First-principles data

Zn₄VNb in P6₃/mmc, hexagonal by DFT-PBE → cell length a 5.005 Å, lattice constant c 16.22 Å
TiO2 in P42/nmc, on the lattice of ZrO2 by DFT-PBE (remark: without LO-TO splitting) → highest-frequency Γ mode without LO–TO splitting 547 cm-1; vs expt.: unstrained TiO2 (rutile, P42/mnm): highest zone-centre phonon 826 cm⁻¹ (Raman)
MnP-type FeP in Pnma, +3.38% shear strain between [010] and [001] by DFT-PBE → largest local magnetic moment (spin contribution) 0.627 μ_B; vs expt.: unstrained FeP (MnP type, Pnma): ordered moment 0.41 μB (for Fe, double-helix order)
TiHfSr₂O₆ in I4/m, tetragonal, -3% biaxial strain parallel to (001) by DFT-PBEsol → strain along the (001) plane normal 2.063 %
Zn₂CdTe₃ in P3m1, trigonal by DFT-PBEsol → V/N 30 Å³/atom
GeSc₂Se₂Te₂ in Imm2, orthorhombic by PET-OMAD-S (machine-learned potential) → V/N 25 Å³/atom
cubic silver niobium oxide by DFT-r2SCAN → V/N 13 Å³/atom; vs expt.: AgNbO3 (Pbcm): volume 12.15 Å³/atom (292 K, diffraction)
GaInMgO₄ in Imma, orthorhombic by MACE-MPA-0 (machine-learned potential) → V/N 12 Å³/atom
AgRu₂Ta in Fm3̄m, cubic by SevenNet-l3i5 (machine-learned potential) → formation energy from the elements 0.0 eV atom⁻¹
AlBaSiH in P3m1, trigonal by rVV10 → bulk modulus B 50 GPa
rhombohedral BFO, -0.5% biaxial strain parallel to (0001) by DFT-PBE → calculated lowest direct bandgap 1.031 eV
Ni₆PtCoSi₈ in Pm, monoclinic by PET-OMat-S (machine-learned potential) → lowest optical-branch frequency at the BZ center (negative for an imaginary mode) 84.13 cm-1
CaCuNiP2 in I-4m2 by DFT-r2SCAN → near-Fermi-level density of states (DOS, window half-width ≈ 0.2 eV) 0.244 states/eV per atom
HSbTe3 in R-3, on the lattice of HAsTe3 by DFT-PBEsol → mean distance to the closest neighbouring atom 2.318 Å, mean distance d_avg of the 6 nearest atoms from the Sb site 2.977 Å
MoZrHfN₃ in P3m1, trigonal by DFT-PBE → calculated band gap Eg 0.0 eV
hafnium zirconate in P4̄m2, tetragonal, +3% (100) biaxial strain, out-of-plane dimension fixed by DFT-PBEsol → lowest optical-branch frequency at the BZ center (negative for an imaginary mode) -82.16 cm-1, ε∞ (isotropic average) 5.313, long-wavelength index of refraction (isotropic average) 2.305
Sn₂CuAu in P3̄m1, trigonal by MACE-MPA-0 (machine-learned potential) → formation energy from the elements -0.1 eV atom⁻¹
TiS2, sheet, on the lattice of TiSe2 by DFT (LDA) → CBM depth below vacuum 5.9 eV
NaK₄Cl₅ in I4/m, tetragonal, under an applied pressure of 8 GPa by DFT-PBE → V/N 24 Å³/atom
Mo₃WS₆Se₂ in Pm, monoclinic by MACE-MPA-0 (machine-learned potential) (remark: doubtful: it includes the strain energy of another functional's geometry) → formation energy from the elements -0.8 eV atom⁻¹
AlGaIn₂N₄ in Cm, monoclinic by DFT (LDA) (remark: doubtful: it includes the strain energy of another functional's geometry) → formation energy from the elements -0.8 eV atom⁻¹
V₄Mn₃BaO₁₂ in P1, triclinic by PBE+U → largest local magnetic moment (spin contribution) 4.560 μ_B
Ag₄OS in P4̄3m, cubic by DFT-r2SCAN → calculated lowest direct bandgap 1.070 eV
Cu₆P₃As in R3̄m, rhombohedral by PET-OMat-S (machine-learned potential) → G_Hill 23.37 GPa, E_VRH 64.85 GPa, C11 136.7 GPa, C12 89.72 GPa, C13 72.18 GPa, C33 127.7 GPa
MgPbO3 in R3c by DFT-PBE → lowest optical-branch frequency at the BZ center (negative for an imaginary mode) 125.1 cm-1
PbGaPt₆ in P4/mmm, tetragonal by WC → near-Fermi-level density of states (DOS, window half-width ≈ 0.2 eV) 0.505 states/eV per atom
Sn4ZnSe5 in I4/mmm by DFT-PBEsol → cell length a 4.169 Å, lattice constant c 28.95 Å, density 6.171 g/cm^3, mean distance to the closest neighbouring atom 2.731 Å, shortest Se–neighbor distance in the first coordination shell 2.541 Å, longest Se bond length in the first coordination shell 3.084 Å
Cr₄Mo₄CN₇ in P3m1, trigonal, +1.6% biaxial strain parallel to (0001) by PET-MAD-S 1.6 (machine-learned potential) → V/N 9 Å³/atom
wurtzite mercuric telluride in P6₃mc, hexagonal, -1.2% biaxial strain parallel to (112̄0) by BLYP → lowest optical-branch frequency at the BZ center (negative for an imaginary mode) 18.13 cm-1
Sb₄Se₃Te₃, isolated sheet, under an in-plane biaxial strain of +1.5% by DFT-PBEsol (remark: doubtful) → E_vac − E_VBM 5.0 eV
MoTi₂NbS₈ in P6̄m2, hexagonal by GFN1-xTB (tight binding) → V/N 17 Å³/atom
antimony tritelluride in R3̄m, rhombohedral by CHGNet 0.3.0+D3(BJ) (machine-learned potential) → V/N 32 Å³/atom; vs expt.: volume 31.24 Å³/atom (diffraction)